DFT results

Q: What does DFT-PBEsol give for PtNiSi (F-43m) (remark: without LO-TO splitting)?
A: The highest phonon wavenumber at q = 0 (without LO–TO splitting) is 280 cm-1.

When RuTe2 (Pa-3) is measured, the highest zone-centre phonon is 247 cm⁻¹ (single crystal, 80 K, far-infrared reflectance peak).
Task: estimate the optB88-vdW result for RuTe2 (Pa-3) (remark: without LO-TO splitting).
Answer: highest phonon wavenumber at q = 0 (without LO–TO splitting) 220 cm-1

Q: What does DFT-PBE give for NiPtAsI (P3m1) (pressurized to 4 GPa)?
A: The density of states N(E) averaged over approximately E_F ± 0.2 eV is 0.574 states/eV per atom and the average v_F is 3.686 10⁵ m/s.

Q: What does DFT (LDA) give for MoCoAl10 (R-3) (-1% uniaxial deformation along [1-100])?
A: The computed bandgap energy is 0.00 eV.

Q: What does DFT (LDA) give for TiMoSe4 (P-6m2)?
A: The volume is 20.1 A^3/atom.

Task: estimate the DFT-PBE result for In2NAs (R3m).
Answer: density of states N(E) averaged over approximately E_F ± 0.2 eV 0.195 states/eV per atom

Q: What does RPBE give for 2H-silver?
A: The density of states N(E) averaged over approximately E_F ± 0.2 eV is 0.296 states/eV per atom and the average v_F is 13.19 10⁵ m/s.

When ZrPtSi (Pnma) is measured, the volume is 16.17 Å³/atom (295 K, diffraction).
Q: What does PET-MAD-S 1.6 (machine-learned potential) give for ZrPtSi (Pnma)?
A: The volume is 16.4 A^3/atom.

Q: What does DFT-PBEsol give for Si3GeSn2 (Imm2)?
A: The lattice constant a is 4.117 Å, the b-axis lattice constant is 4.134 Å, the c is 17.56 Å, the D_calc is 4.381 g/cm³, the mean distance to the closest neighbouring atom is 2.498 Å and the minimum first-shell distance around Si is 2.416 Å.

Q: What does DFT-PBE give for Sc2Ir5CoB2 (P4/mbm)?
A: The volume is 13.4 A^3/atom.

Q: What does DFT (LDA) give for spinel Y2CdS4 ((001) plane strained biaxially by +3%)?
A: The hole conductivity effective mass (directional harmonic mean) is 0.499 m₀, the strain-induced change in total energy is 9.770 meV atom⁻¹ and the mean in-plane stress σ_∥ (positive = tensile) is 2.185 GPa.

Q: What does HSE06@PBE give for Sn2S3Se (Cm) (ordered Cm structure with 42% unlike-atom pairs)?
A: The computed bandgap energy is 1.47 eV.

Measurements on Ge (P43212) find a volume of 20.45 Å³/atom (diffraction).
Q: What does GFN1-xTB (tight binding) give for Ge (P43212)?
A: The volume is 22.4 A^3/atom.

Q: What does PET-OMat-S+D3(BJ) (machine-learned potential) give for Ga4Se3S (P3m1) ((0001)-plane biaxial strain: +2%, cell clamped out of plane)?
A: The strain-induced change in total energy is 6.928 meV atom⁻¹ and the mean in-plane stress σ_∥ (positive = tensile) is 2.234 GPa.

Task: estimate the DFT-HSE06 result for Ba2ZrHfO6 (P4/mmm) (using the Ba2ZrTiO6 cell parameters).
Answer: computed bandgap energy 4.93 eV

Q: What does DFT-PBE give for WMoN2 (Pmm2) ((010) plane strained biaxially by -2%)?
A: The lattice constant a is 2.814 Å, the b-axis lattice constant is 2.919 Å, the c is 4.880 Å, the D_calc is 12.75 g/cm³, the mean distance to the closest neighbouring atom is 2.169 Å and the minimum first-shell distance around Mo is 2.181 Å.

Q: What does DFT-PBEsol give for 3C-BaCrO3 (remark: not the ground state)?
A: The E_f is -2.41 eV atom⁻¹.

Q: What does DFT (LDA) give for Sn2CdZnO4 (P4/mmm)?
A: The second-order elastic constant C33 is 219.0 GPa, the second-order elastic constant C44 is 35.77 GPa, the isotropic Poisson ratio (VRH) is 0.366, the polycrystalline longitudinal sound velocity is 5.133 km/s, the transverse wave speed c_T in a polycrystalline solid is 2.363 km/s and the Debye temperature from elastic constants is 333.4 K.

Task: estimate the MACE-MPA-0 (machine-learned potential) result for YAlN2 (R-3m).
Answer: E_f -1.28 eV atom⁻¹

Q: What does DFT-PBEsol give for TaVMoO8 (Cm) (-3% biaxial strain in the (100) plane)?
A: The volume is 12.7 A^3/atom.

Task: estimate the DFT-PBE result for InScO3 (Pm-3m) (remark: without LO-TO splitting).
Answer: highest phonon wavenumber at q = 0 (without LO–TO splitting) 644 cm-1

Task: estimate the PBEsol+D3 result for AlGaAs2 (Pmn21).
Answer: energy relative to the ordered Cm structure -0.137 meV atom⁻¹

Task: estimate the DFT-PBE result for a nanosheet of zirconium disulfide.
Answer: lowest zone-center optical phonon frequency (negative if imaginary) 145.7 cm-1

Task: estimate the GW (G₀W₀@PBE) result for silver nitrate (R3m).
Answer: computed smallest direct gap 4.443 eV

Task: estimate the PET-MAD-S 1.6 (machine-learned potential) result for HfNbN2 (Cm) (-1% biaxial strain in the (001) plane).
Answer: volume 11.1 A^3/atom

Q: What does DFT-PBE give for Mg2Cd2P2BrCl (C2) (+1% uniaxial strain along [010])?
A: The computed bandgap energy is 1.72 eV.

When VO2 (P42/mnm) is measured, a = 4.53, c = 2.869 Å (VO2 (R), rutile, polycrystal) and the density is 4.65 g/cm³ (C4 (rutile type)).
Q: What does DFT-PBEsol give for rutile VO2 (P42/mnm)?
A: The lattice constant a is 4.538 Å, the c is 2.804 Å, the D_calc is 4.771 g/cm³ and the mean distance to the closest neighbouring atom is 1.905 Å.

Task: estimate the DFT-PBEsol result for La2TaNbO8 (P2) (-1% uniaxial strain along [001]).
Answer: volume 13.5 A^3/atom

Task: estimate the SevenNet-l3i5 (machine-learned potential) result for KLaNbRuO6 (F-43m) (+3% uniaxial deformation along [111]).
Answer: volume 13.2 A^3/atom

Q: What does DFT-PBE give for Li2VNbO6 (R-3) (remark: doubtful)?
A: The conduction-band effective mass is 0.57 m₀.

In the lab, SiC (P63mc) shows a formation enthalpy of -66.6 kJ/mol, or -0.345 eV/atom (4H).
Task: estimate the vdW-DF-cx result for 4H-silicon carbide (P63mc) (P63mc (form 1) before relaxation).
Answer: E_f -0.25 eV atom⁻¹

Task: estimate the DFT-PBEsol result for CaPbF4 (R-3m) (+1% biaxial strain in the (0001) plane).
Answer: static relative permittivity 16.1